{"compound": "bcc gold", "method": "PBE", "remark": "doubtful", "volume [Å³/atom]": 18.0, "observed": "Au (Fm-3m): volume = 16.88 Å³/atom (293 K, diffraction)"}
{"compound": "Pb2STe", "space_group": "R-3m", "method": "SevenNet-l3i5 (machine-learned potential)", "volume [Å³/atom]": 31.0}